First-principles data

PBEsol run on trigonal Cd₃ZnS₂Se₂ in P3m1, No. 156, Ag(Zn), site fraction 1/4 finished: energy of substitution = 1.7 eV
PBEsol run on monoclinic Sn₂GeSi₅C₄ in Pm, No. 6 finished: D(E) averaged from about 0.4 eV below to about 0.4 eV above EF = 0.202 states/eV per atom
PBEsol run on monoclinic zirconium sulfide ZrS₂(001) surface in P2₁/c, No. 14, film thickness 6.2 Å finished: calculated E_gap = 1.2 eV [lab value: bulk ZrS2 (P-3m1): band gap = 1.82 eV]
PBEsol run on monoclinic Sn₂GeSi₃N₈ in C2, No. 5, neutral Ge(Sn), pure-element reservoirs, 28-atom supercell (remark: doubtful: it includes the strain energy of another functional's geometry) finished: defect formation enthalpy ΔHf = -0.5 eV
r2SCAN+rVV10 run on CdI2-type FeI₂, neutral V(I), calculated in a cell of 24 atoms finished: D(E) averaged from about 0.4 eV below to about 0.4 eV above EF = 0.560 states/eV per atom, spin polarization near the Fermi level = -34.82 %, net spin magnetization integrated over the cell = 0.730 μB, largest local magnetic moment (spin contribution) = 3.487 μB
LDA run on chalcopyrite ZnGeAs₂ finished: a = 5.596 angstrom, unit-cell edge length c = 11.09 angstrom, D_calc = 5.506 g/cc, ⟨dNN⟩ = 2.410 angstrom, minimum distance between any two atoms = 2.405 angstrom [lab value: a = 5.672, c = 11.153 Å (chalcopyrite, 298 K), density = 5.32 g/cm³ (chalcopyrite)]
PBE+D3(BJ) run on hexagonal tantalum telluride TaTe₂ in P6₃mc, No. 186, 2D sheet, 1L nanosheet finished: D(E) averaged from about 0.2 eV below to about 0.2 eV above EF = 1.004 states/eV per atom
PBEsol run on trigonal indium aluminum antimonide In₂AlSb₃(112̄0) surface in P3m1, No. 156, film thickness 6.8 Å finished: ⟨dNN⟩ = 2.738 angstrom, film thickness measured between the outermost atomic centers = 5.203 angstrom, minimum distance between any two atoms = 2.639 angstrom
HSE03 run on Pt2GeSi, (100) film, about 7 Å thick (on the ordered crystal's own axes), with Ta for the outermost Ge (remark: doubtful: this k-mesh is coarse for a metal) finished: WF = 4.4 eV
PBEsol run on cubic Al(110) surface in Fm3̄m, No. 225, film thickness 17.0 Å finished: WF = 4.1 eV [lab value: work function = 4.28 eV (fcc, (110) face)]
MACE-MPA-0+D3(BJ) (machine-learned potential) run on rhombohedral InGa₄P₃As₂(112̄0) surface in R3m, No. 160, film thickness 6.0 Å finished: surface energy γ = 0.8 J m-2
PBE run on trigonal Zn₃SSeTe in P3m1, No. 156, neutral V(Zn) (next to 1 S and 3 Te), pure-element reservoirs, 24-atom supercell (remark: doubtful) finished: defect formation enthalpy ΔHf = 1.9 eV
PBE run on c-BP(110) surface, film thickness 20.8 Å finished: electron affinity = 5.1 eV
r²SCAN run on CoNiAl₂ intermetallic, (110)-oriented slab, t ≈ 10 Å, outermost Al atoms replaced with In finished: WF = 4.2 eV
HSE06@PBE run on chalcopyrite LiGaSe₂(110) surface, film thickness 10.4 Å finished: calculated E_gap = 3.3 eV [lab value: bulk LiGaSe2 (I-42d): band gap = 3.4 eV (powder, optical band gap)]
PBEsol run on rhombohedral ordered In₀.₅Al₀.₅Sb(112̄0) surface in R3m, No. 160, film thickness 4.4 Å finished: ionisation energy = 4.9 eV